| Compound | Symmetry | Case | Functional | Remark | Result | expt. |
|---|---|---|---|---|---|---|
| ordered Mg₀.₅Zn₀.₅O | Cm | - | DFT (PBE) | - | computed smallest valence-to-conduction band gap at the same k-point 1.803 eV | Mg0.5Zn0.5O (alloy, P63mc): band gap = 4.5 eV (film) |
| LuCaBaAsO₆ | P4₂/mmc | +2% isotropic strain within the (001) plane | PET-OMat-S (machine-learned potential) | - | volume 13 Å³ per atom | - |
| NbTaLi₂O₆ | C2 | - | SevenNet-l3i5+D3(BJ) (machine-learned potential) | - | lowest optical phonon frequency at Γ (imaginary shown as negative) 35.45 cm-1 | - |
| PdCo | P-3m1 | -3% biaxial strain in the (0001) plane | DFT (PBE) | not the ground state; doubtful: the average over energy may be far from the value at the Fermi level itself, and can even change the other way | electronic density of states near the Fermi level (within about 0.4 eV) 1.014 states/eV per atom | - |